DFT results

PBEsol gives YZrB4 in Immm a calculated band-gap energy of 0.00 eV.

PBEsol gives NaYBi in I4/mmm a calculated band-gap energy of 0.00 eV.

HSE06@PBE predicts that CdZnMg8O10 in C2/m has a calculated band-gap energy of 4.30 eV.

PBEsol gives a (11-20)-oriented NbTiCN surface in P3m1 (film thickness 8.9 Å) a calculated band-gap energy of 0.00 eV.

PBE predicts that a (010)-oriented GeSiN2O surface in Cc (film thickness 8.5 Å) has a calculated band-gap energy of 2.25 eV.

r²SCAN gives a sheet of Pt2SSe3 in P2/m (2 layers) a calculated band-gap energy of 0.68 eV.

PBE+D3(BJ) gives an atomically thin sheet of Sb2Se3 (antimony selenide) in Pnma (thickness of 2 layers) a calculated band-gap energy of 0.74 eV. When bulk Sb2Se3 (orthorhombic, Pnma) is measured, the band gap is 1.2 eV (0 K, approximate).

LDA gives TiHfPbCaO6 in Pm a calculated band-gap energy of 2.70 eV.

PBE predicts that the (110) face of diaspore (HAlO2) in Pnma (film thickness 5.5 Å) (remark: doubtful: the cells may differ in a second way, such as a distortion that only some of them made, so their differences needn't come from the stated change) has a calculated band-gap energy of 3.42 eV.

WC predicts that AlAgSeS in I2_12_12_1 has a calculated band-gap energy of 1.44 eV.

r2SCAN+D4 gives a (110) film of AlP (about 8 Å thick, with N for the outermost P) a calculated band-gap energy of 1.01 eV.

HSE06 predicts that the (110) face of In4Se3 (tetraindium triselenide) in Pnnm (film thickness 9.3 Å) (remark: doubtful: the step to a band edge, which was taken from another method's bands, may not hold here) has a calculated band-gap energy of 0.51 eV. Experimentally, bulk In4Se3 (Pnnm) has a band gap of 0.65 eV.

HSE06@PBE predicts that an atomically thin sheet of 4H-tin disulfide (thickness of 5 layers) has a calculated band-gap energy of 2.00 eV. As measured, bulk SnS2 (4-layer polytype, P63mc) has a band gap of 2.22 eV (optical absorption).

PBE gives a (010)-oriented Mo2Ti surface in Fmmm (film thickness 4.6 Å) a calculated band-gap energy of 0.00 eV.

PBEsol gives Si4SnGe3 in Pm a calculated band-gap energy of 0.00 eV.

HSE06@PBE predicts that the (010) face of HfZrO4 (HZO) in P2_1/m (film thickness 7.1 Å) has a calculated band-gap energy of 5.58 eV.

PBE predicts that a (100)-oriented Cd2HgSeTe2 surface in I-4m2 (film thickness 9.2 Å) has a calculated band-gap energy of 0.87 eV.

HSE03 predicts that Ag3NaC2O6 in P-3m1 has a calculated band-gap energy of 2.13 eV.

HSE06@PBE predicts that ZnMgTe2 in Pmc2_1 has a calculated band-gap energy of 2.31 eV.

HSE06@PBE predicts that a sheet of In5GaSe4S2 in Cm (1 layer) has a calculated band-gap energy of 2.29 eV.

HSE06@PBE predicts that ZrSSe in C2/m has a calculated band-gap energy of 1.49 eV. Experimentally, ZrSSe (P-3m1) has a band gap of 1.46 eV (single crystal, n-type, approximate).

HSE06@PBE gives Mg2GeZnO4 in P2/m a calculated band-gap energy of 2.71 eV.

HSE06@PBE gives the (11-20) surface of CdZnSe2 in P3m1 (8.3 Å film) a calculated band-gap energy of 2.60 eV. When bulk CdZnSe2 (alloy, F-43m) is measured, the band gap is 2.1 eV (experimental value quoted from Adachi's 2009 compilation).

HSE06@PBE gives Al5PAs3Sb in Cm a calculated band-gap energy of 1.45 eV.